DFT results

Cu$_{2}$SiSe$_{3}$ in Cc was studied in r²SCAN+rVV10, where its volume equals 20.4 Å³/atom.
MgCdZn$_{2}$Te$_{4}$ in I$\bar{4}$ was studied in r²SCAN+rVV10, where its volume equals 30.9 Å³/atom.
MnTaO$_{4}$ in P$\bar{1}$ was studied in r²SCAN+U, where its volume equals 11.1 Å³/atom.
RaZnOS in Cmcm was studied in HSE, where its volume equals 20.7 Å³/atom.
Within r²SCAN+rVV10, La$_{4}$O$_{4}$Se$_{2}$S in Amm2 is found to have a volume of 20.4 Å³/atom.
Within r²SCAN, LuRu$_{2}$Si$_{2}$ in I4/mmm is found to have a volume of 16.1 Å³/atom. As measured, LuRu2Si2 (I4/mmm) has a volume of 16.11 Å³/atom (diffraction).
Y$_{2}$AuSi$_{3}$ in Fmmm was studied in r²SCAN, where its volume equals 19.8 Å³/atom.
Within r²SCAN, YCrTeO$_{6}$ in P$\bar{3}$1c is found to have a volume of 12.3 Å³/atom.